Task: estimate the r²SCAN result for trigonal CaAl2Si2 (P-3m1, trigonal).
Answer: bulk modulus 67 GPa

Q: What does GGA-PBE give for PrSiB3 (I41/amd)?
A: The density is 5.05 g/cm³, the energy above competing phases is 43 meV/atom and the states at Fermi level is 0.27 per eV per atom.

Q: What does GGA-PBE give for Li2B2O (R-3m)?
A: The formation energy is -0.65 eV per atom.

Q: What does r2SCAN+rVV10 give for KHg(CN)3 (P21)?
A: The formation energy is 0.18 eV per atom.

Task: estimate the PBEsol+DMFT at 600 K result for paraelectric hexagonal yttrium manganite (P63/mmc, hexagonal).
Answer: magnetic ions' share of the states at the poorer edge of the gap by DMFT, taken as 0 if there is no gap or a wide band sets it 65 % and mean lasting moment of the Mn atoms by DMFT 3.9 μB

Q: What does r²SCAN give for orthorhombic SrBeAs2 (Imm2, orthorhombic)?
A: The magnetic moment is 0.00 μB per atom.

Task: estimate the r2SCAN+D4 result for triclinic P2O2Cl2F2 (P-1, triclinic).
Answer: density 2.22 g/cm³

Q: What does r²SCAN give for Na2Si3O7 (Cmc21)?
A: The volume is 13.8 Å³ per atom.

Task: estimate the r²SCAN result for tetragonal LaWRu4Ge3 (I4mm, tetragonal).
Answer: shear modulus 88.1 GPa and Young's modulus 226 GPa

Q: What does GGA-PBE give for trigonal Li2BaTe2 (P-3m1, trigonal)?
A: The volume is 31.6 Å³ per atom.

Task: estimate the HSE06 result for Cu3AsS3 (R3c).
Answer: calculated band gap 1.97 eV
As measured, Cu3AsS3 (phase not stated) has a band gap of 1.0 eV.

Q: What does r2SCAN+rVV10 give for triclinic MnCrO3 (P-1, triclinic)?
A: The volume is 9.8 Å³ per atom.

Q: What does r²SCAN give for tetragonal ordered Cs0.5Li0.5BF4 (P-4, tetragonal)?
A: The formation energy is -3.16 eV per atom.

Q: What does r2SCAN+rVV10 give for cubic sodium thioarsenite (Pm-3m, cubic)?
A: The volume is 21.9 Å³ per atom.
When Na3AsS3 (P213) is measured, the volume is 22.45 Å³/atom (diffraction).

Task: estimate the r²SCAN result for trigonal ordered K1.5Na0.5BeF4 (P-3m1, trigonal).
Answer: volume 13.7 Å³ per atom

Task: estimate the r²SCAN result for monoclinic Ag5Zn2Fe3O10 (C2/m, monoclinic) (remark: the magnetic order is undecided).
Answer: largest atomic moment 3.83 μB, magnetisation 0.13 T, size of the spin polarisation at Fermi level 6 % and lead of parallel spins over the best other order -40 meV per magnetic atom

Q: What does r²SCAN give for tetragonal NaAgO (I4/mmm, tetragonal)?
A: The formation energy is -0.92 eV per atom.

Task: estimate the HSE06 result for tetragonal Tl2BI6 (I-42m, tetragonal).
Answer: calculated least direct gap 2.28 eV

Q: What does HSE06 give for monoclinic Bi2AlS4I (C2/m, monoclinic)?
A: The calculated band gap is 2.30 eV.

Task: estimate the r2SCAN+rVV10 result for Ca2N (P63/mmc).
Answer: formation energy -0.92 eV per atom

Task: estimate the r²SCAN result for Cs2K2IrO4 (C2/m).
Answer: calculated least direct gap 1.08 eV

Task: estimate the HSE06 result for orthorhombic Bi2TeSe2 (Pnma, orthorhombic).
Answer: calculated band gap 1.26 eV
Measurements on Bi2TeSe2 (alloy, R-3m) find a band gap of 0.25 eV (ARPES at 10-80 K).

Task: estimate the r²SCAN result for monoclinic TiMn3P2 (P21/m, monoclinic).
Answer: formation energy -0.79 eV per atom

Task: estimate the HSE06 result for monoclinic SiAs (C2/m).
Answer: calculated band gap 1.82 eV
In experiments on it, the band gap is 1.45 eV (powder, diffuse reflectance).